Computed values

tetragonal SnSc2Te4 (tin scandium telluride) (I-4m2, #119) by PET-OMAD-S (machine-learned potential) (remark: without LO-TO splitting) => highest zone-center phonon 219 cm-1
rhombohedral Cu2SnGeO6 (R3, #146) by MACE-MPA-0 (machine-learned potential) (remark: without LO-TO splitting) => highest zone-center phonon 588 cm-1
B1 aluminium nitride, (110) plane strained biaxially by -4.5%, remaining dimensions unchanged by CHGNet 0.3.0 (machine-learned potential) (remark: without LO-TO splitting) => highest zone-center phonon 615 cm-1 [experiment: AlN (F-43m): highest zone-centre phonon = 646 cm⁻¹ (film, infrared spectroscopic ellipsometry)]
hexagonal WMoSe4 (tungsten molybdenum selenide) (P-6m2, #187) by PBE+D3(BJ) (remark: without LO-TO splitting) => highest zone-center phonon 349 cm-1
trigonal Ti3Nb3C2N4 (P3m1, #156) by MACE-MPA-0 (machine-learned potential) (remark: without LO-TO splitting) => highest zone-center phonon 606 cm-1
berndtite (tin(IV) sulfide) (P-3m1, #164), shear strain of +0.75% between the [11-20] and [0001] directions by PBE+D3(BJ) (remark: without LO-TO splitting) => highest zone-center phonon 333 cm-1 [experiment: unstrained SnS2 (P-3m1): highest zone-centre phonon = 339 cm⁻¹ (single crystal, room-temperature far-infrared reflectivity)]
FeSi-type RuSi (P213), +1% biaxial strain in the (001) plane by GGA-PBEsol (remark: without LO-TO splitting) => highest zone-center phonon 444 cm-1
In8P3As5 (Amm2) by PET-OMat-S (machine-learned potential) (remark: without LO-TO splitting) => highest zone-center phonon 300 cm-1